DFT results

Formula & Symmetry & System & Theory & Remark & Result & experiment \\
\hline
trigonal SnAu$_2$InBi & P3m1, no. 156 & - & MACE-MPA-0 (machine-learned potential) & without LO-TO splitting & top zone-centre optical mode 150 cm-1 & - \\
hexagonal Co$_5$Al & P$\bar{6}$2m, no. 189 & under biaxial strain of -2% in the (0001) plane & MS-PBEl & - & magnetic moment 1.29 μB/atom & - \\
trigonal GaAl$_3$AsSb$_3$ & P3m1, no. 156 & - & PET-OMAD-S (machine-learned potential) & - & lowest zone-center optical phonon frequency (negative if imaginary) 41.99 cm-1 & - \\
tetragonal Nb$_2$MoGe$_2$ & P4/mbm, no. 127 & - & PET-OMAD-S (machine-learned potential) & - & lowest zone-center optical phonon frequency (negative if imaginary) 95.95 cm-1 & - \\
monoclinic C$_{10}$H$_9$BrClNO$_2$ & P2$_1$, no. 4 & P = 8 GPa & r2SCAN+D3(BJ) & - & hole effective mass (harmonic mean over directions) 2.480 m_0 & - \\
Hf2MoS6 & R-3 & at 2 GPa & LDA (VWN) & doubtful & average DOS within approximately ±0.2 eV of the Fermi level 0.648 states/eV per atom & - \\
orthorhombic SrNbNO$_2$ & Ima2, no. 46 & P = 15 GPa & rMS-RPBEl & - & calculated energy gap 1.36 eV & SrNbNO2 (alloy, I4/mcm) at ambient pressure: band gap 1.9 eV (optical absorption edge) \\
tetragonal FeCo$_2$Ga & P4/mmm, no. 123 & - & r2SCAN & - & ΔH$_f$ -0.22 eV per atom & FeCo2Ga (Fm-3m): formation enthalpy -103.2 kJ/mol (powder, 298 K, high-temperature direct synthesis calorimetry) \\
tetragonal Ta$_2$Mn$_3$Al & P4/mmm, no. 123 & under biaxial strain of -3.6% in the (110) plane & rMS-RPBEl & - & average DOS within approximately ±0.2 eV of the Fermi level 0.606 states/eV per atom; degree of spin polarisation around E$_F$ -68.63 %; max. atomic spin moment m$_s$ 0.955 Bohr magnetons; E$_{strain}$ 52.52 meV/atom; average in-plane stress (σ$_{xx}$ + σ$_{yy}$)/2 (tensile > 0) -17.90 GPa & - \\
monoclinic PbGe$_3$Si$_{14}$C$_2$ & Pm, no. 6 & - & r2SCAN & - & mean atomic volume 19.4 Å3/atom & - \\
trigonal Ge$_6$SSe$_3$Te$_2$ & P3m1, no. 156 & under biaxial strain of +3% in the (0001) plane & GLLB-SC & - & hole effective mass (harmonic mean over directions) 0.194 m_0 & - \\
Mg4Pt2PdCu & R-3m & - & r2SCAN+rVV10+SOC & - & mean atomic volume 15.2 Å3/atom & - \\